Calculated properties

Task: estimate the r²SCAN result for BAlN2 in P3m1.
Answer: mean atomic volume 8 Å³ per atom

Task: estimate the WC result for InN.
Answer: mean atomic volume 16 Å³ per atom
As measured, it has a volume of 15.39 Å³/atom (diffraction).

Q: What does PBE give for V6Rh7Ga16 in Fm-3m, No. 225?
A: The mean atomic volume is 15 Å³ per atom.

Q: What does PBE+U give for CsCuFeF6 in C2/c, No. 15?
A: The mean atomic volume is 16 Å³ per atom.